[AFQMC on cohesion (with the RPA's size correction)] ZnBeS2 in I-42d: cohesive energy from auxiliary-field quantum Monte Carlo = 3.88 eV/atom, relative correlation contribution to the cohesive energy = 32 %
[r2SCAN+U+V] cesium manganese iodide in #194: average U value from linear response theory with r²SCAN = 3.44 eV, mean extended Hubbard parameter V for metal–ligand pairs (r2SCAN, linear response) = -0.36 eV
[r2SCAN+rVV10] CsLa2CuSe6 in #15: ΔEf = -1.50 eV/atom
[DFT-r2SCAN] LiV2O5 in #6: maximum local magnetic moment = 0.50 μ_B, saturation magnetization = 0.00 T, min(E_non-FM) − EFM = -40 meV per magnetic atom
[DFT-HSE06] NaMgAs in #129: calculated minimum direct energy gap = 1.78 eV
[DFT-r2SCAN] La2Co5 in R-3m: ΔEf = -0.02 eV/atom
[DFT-r2SCAN] La5OsS3Cl in #160: ΔEf = -1.83 eV/atom
[r2SCAN+rVV10] Mg2TiO3(TeO3) in #148: bulk elastic modulus = 61 GPa
[DFT-PBE] La2Os2I in #194: ΔEf = -0.59 eV/atom
[r2SCAN+U] lithium manganese(III) oxide in #113: maximum local magnetic moment = 3.32 μ_B, saturation magnetization = 0.00 T, min(E_non-FM) − EFM = -46 meV per magnetic atom [experiment: LiMnO2 (Pmmn): ordered moment = 3.69 μB (for Mn, at 11 K, by neutron diffraction, on a powder)]
[DFT-r2SCAN] CaYRh2 in #123: net magnetic moment μ = 0.00 μB/atom
[DFT-r2SCAN] CoNiSi in Pnma (remark: the magnetic order is undecided): maximum local magnetic moment = 1.18 μ_B, saturation magnetization = 0.00 T, magnitude of the spin polarization at the Fermi level = 0.0 %, min(E_non-FM) − EFM = -2 meV per magnetic atom
[DFT-PBE] MgAu2In in #225: bulk elastic modulus = 84 GPa
[DFT-HSE06] Cs2NSe6 in P-1: calculated E_gap = 1.74 eV
[DFT-r2SCAN] TbFeO3 in R3c (remark: 4f moments left out): maximum local magnetic moment = 3.76 μ_B, saturation magnetization = 0.00 T, min(E_non-FM) − EFM = -292 meV per magnetic atom [experiment: TbFeO3 (Pnma): ordered moment = 8.6 μB (for Tb, 1.5 K), saturation magnetisation = 0.0137 T (orthoferrite, weak net moment)]
[DFT-r2SCAN] NaCr4VS8 in #8: calculated minimum direct energy gap = 0.69 eV